First-principles data

r2SCAN meta-GGA run on Chevrel phase LiMo6Se8 (R-3), (21-31) surface (remark: perhaps lowered by a distortion) finished: surface energy = 0.38 J/m²
r2SCAN meta-GGA run on LaPd₃In₆ (No. 59) finished: magnetic moment = 0.00 μB per atom
r2SCAN meta-GGA run on Hf₂PtN (No. 63) finished: volume = 15.0 Å³ per atom
r2SCAN, for the best-conducting or the mean polarisation run on Y₃CuO (No. 63) (remark: above a zero of ε1 at 3.38 eV that is too damped to count) finished: energy of the lowest plasmon for the best-conducting or the mean polarisation = 12.69 eV
r2SCAN meta-GGA run on YScO3 (Ibca) finished: density = 4.51 g/cm³, energy above competing phases = 38 meV/atom, cohesive energy = 7.16 eV/atom; vs experiment: YScO3 (perovskite, Pnma): density = 4.931 g/cm³ (from unit-cell volume)
r2SCANh run on Pb₂Ti₃O₈ (No. 11) finished: formation energy = -2.67 eV per atom
r2SCAN, for the best-conducting or the mean polarisation run on Heusler-type trimanganese silicide (remark: above a zero of ε1 at 0.78 eV that is too damped to count) finished: energy of the lowest plasmon for the best-conducting or the mean polarisation = 21.37 eV
Boltzmann equation in the hybrid HSE06 run on normal spinel manganese gallium oxide (remark: without scattering by spins) finished: ratio of the best direction's lattice thermal conductivity to the worst's at 300 K by the Boltzmann equation in HSE06 = 1.00, lattice thermal conductivity in its worst direction at 300 K by the Boltzmann equation in HSE06 = 16.38 W/(m K), mean lattice thermal conductivity in HSE06 at 300 K = 16.38 W/(m K)
r2SCAN+DMFT at 600 K with a fixed double counting, paramagnetic, with an assumed rate for phonons run on Mn₃CoB₄ (No. 6) finished: resistivity at 600 K by DMFT = 103 μΩ cm
r2SCAN meta-GGA run on MgCdSi₂As₄ (No. 82) finished: lattice thermal conductivity along a at 300 K by the Boltzmann equation in r2SCAN = 10.66 W/(m K), lattice thermal conductivity along b at 300 K by the Boltzmann equation in r2SCAN = 10.66 W/(m K), lattice thermal conductivity along c at 300 K by the Boltzmann equation in r2SCAN = 9.48 W/(m K), free path beyond which half of the heat is carried at 300 K by the Boltzmann equation in r2SCAN = 261.2 nm, mean lattice thermal conductivity with one isotope of each element at 300 K by the Boltzmann equation in r2SCAN = 10.46 W/(m K), share of the heat-carrying phonons' scattering that is by four-phonon collisions at 300 K by the Boltzmann equation in r2SCAN = 10.3 %
r2SCAN meta-GGA run on cerium monotelluride (No. 225) finished: volume = 33.5 Å³ per atom; vs experiment: volume = 31.95 Å³/atom (diffraction)
r2SCAN meta-GGA run on Sc₆Ni₅ (No. 71), (001)-oriented surface, non-spin-polarized finished: surface energy = 1.28 J/m²